Calculated properties

Li3Bi intermetallic [P63/mmc] was studied in HSE06@PBE, where its computed lowest direct bandgap equals 1.523 eV.

Al4 As1 P3 [P-43m] was studied in GW (G0W0 from PBE), where its computed lowest direct bandgap equals 1.942 eV.

4H-SnS2 [P63mc] was studied in LAK, where its computed lowest direct bandgap equals 2.106 eV. As measured, SnS2 (CdI2 type (C6), P-3m1) has a smallest direct gap of 2.88 eV (direct transition, optical absorption).

Within GW (G0W0 from PBE), sodium lithium tantalum oxide (NaLiTa2O6) [Cmmm] is found to have a computed lowest direct bandgap of 3.990 eV.

An isolated sheet of tin selenide (SnSe) (+2% biaxial strain in its plane) was studied in DFT-PBE (remark: doubtful: the k-points may have missed a band edge, or a crossing of bands), where its computed lowest direct bandgap equals 0.950 eV.

Within GLLB-SC, barium titanium oxide (BaTiO3) [Pm-3m] (on the lattice of SrTiO3) is found to have a computed lowest direct bandgap of 3.859 eV. Experimentally, unstrained BaTiO3 (Pm-3m) has a band gap of 3.41 eV (thermal gap from high-temperature equilibrium conductivity (above 600 C), conductivity minimum vs PO2).

Within DFT-PBE, tungsten molybdenum silicide (WMoSi4) [P2] (-3% biaxial strain in the (001) plane) (remark: doubtful: the gap is so narrow that the bands may be crossed or inverted) is found to have a computed lowest direct bandgap of 0.589 eV.

Within HSE06@PBE, barium zirconium tin oxide (Ba2ZrSnO6) [P4/mmm] (-3% uniaxial strain along [001]) is found to have a computed lowest direct bandgap of 4.658 eV. In experiments on unstrained BaZr0.5Sn0.5O3 (alloy, Pm-3m), the band gap is 4.2 eV (UV-vis diffuse reflectance at room temperature).

Within HSE06@PBE, sodium palladium carbide (Na2PdC2) [P-3m1] is found to have a computed lowest direct bandgap of 1.740 eV. In experiments on it, the smallest direct gap is 2.09 eV (powder, diffuse reflectance).

Within HSE06@PBE, an isolated sheet of Ga2 S1 Se1 (+0.5% biaxial strain in its plane) is found to have a computed lowest direct bandgap of 3.460 eV.

Within GLLB-SC, Ge1 O8 Si3 [P-4m2] (at 9 GPa) is found to have a computed lowest direct bandgap of 9.123 eV.

Within DFT-PBEsol, Ag1 Cl6 Cs1 Rb1 Sb1 [F-43m] is found to have a computed lowest direct bandgap of 2.262 eV.

hafnium zirconium sulfide (HfZr3S8) [P-4m2] was studied in PBE0, where its computed lowest direct bandgap equals 2.336 eV.

Within B3LYP, lithium copper oxide (LiCu7O4) [P2/m] is found to have a computed lowest direct bandgap of 2.739 eV.

phosgenite-type Pb2CO3Br2 (at 7.5 GPa) was studied in DFT-PBE, where its computed lowest direct bandgap equals 2.696 eV.

ZnSe [R3m] was studied in PBE+D4, where its computed lowest direct bandgap equals 1.333 eV. Experiment gives ZnSe (F-43m) a band gap of 2.8 eV (0 K).

scandium calcium zirconium oxide (Sc2CaZrO6) [R3] was studied in DFT (r2SCAN), where its computed lowest direct bandgap equals 4.911 eV.

zinc-blende CuCl [F-43m] (-1% uniaxial strain along [001]) was studied in hybrid DFT (HSE06), where its computed lowest direct bandgap equals 2.435 eV. In the lab, unstrained CuCl (F-43m) shows a band gap of 3.4 eV (0 K).

zinc-blende SiGe [F-43m] was studied in PBE0@PBE, where its computed lowest direct bandgap equals 3.146 eV.

Within TPSS, cadmium mercury zinc sulfide (Cd2HgZnS4) [P3m1] (+1.6% biaxial strain in the (0001) plane) is found to have a computed lowest direct bandgap of 0.827 eV.

An isolated sheet of Hf2 S3 Se3 Sn1 was studied in HSE06@PBE, where its computed lowest direct bandgap equals 1.706 eV.

scandium gallium aluminum nitride (ScGa2AlN4) [Pm] was studied in HSE03, where its computed lowest direct bandgap equals 3.639 eV.

Within PBE+rVV10L, ZrHf2S6 [P-3m1] is found to have a computed lowest direct bandgap of 1.520 eV.

Se5 Te3 W4 [P3m1] (-1.2% biaxial strain in the (0001) plane) was studied in PBE0@PBE, where its computed lowest direct bandgap equals 2.328 eV.

A sheet of MoSSe (-1.5% uniaxial strain in its plane, at right angles to a shortest lattice vector) was studied in HSE06@PBE, where its computed lowest direct bandgap equals 2.420 eV.

Within HSE06@PBE, F2 H1 K1 [I4/mcm] (+1.5% uniaxial strain along [100]) is found to have a computed lowest direct bandgap of 9.812 eV.

Within GFN1-xTB (tight binding), 3C-SiC [F-43m] (-2.4% uniaxial strain along [001]) is found to have a computed lowest direct bandgap of 3.830 eV. In experiments on unstrained SiC (cubic, F-43m), the smallest direct gap is 6.0 eV (300 K).

Within DFT-PBEsol, lithium tantalum niobium oxide (Li2TaNbO6) [R-3] (+1.6% biaxial strain in the (0001) plane) is found to have a computed lowest direct bandgap of 2.929 eV.

V2O5 [R-3m] was studied in PBE0, where its computed lowest direct bandgap equals 4.084 eV. Measurements on V2O5 (Pmmn) find a smallest direct gap of 2.3 eV (powder, diffuse reflectance).

rutile TiO2 [P42/mnm] (+0.75% shear strain between [100] and [001]) was studied in GFN1-xTB (tight binding), where its computed lowest direct bandgap equals 1.491 eV. Experimentally, unstrained TiO2 (rutile, P42/mnm) has a smallest direct gap of 3.2 eV.

Within DFT (r2SCAN), Al5InN6 [P4/mmm] is found to have a computed lowest direct bandgap of 4.254 eV.

Within DFT (LDA), potassium fluoride (KF) [Fm-3m] (+2.4% biaxial strain in the (001) plane, other dimensions held) is found to have a computed lowest direct bandgap of 6.085 eV. In the lab, unstrained KF (NaCl structure, Fm-3m) shows a band gap of 11.0 eV (approximate value).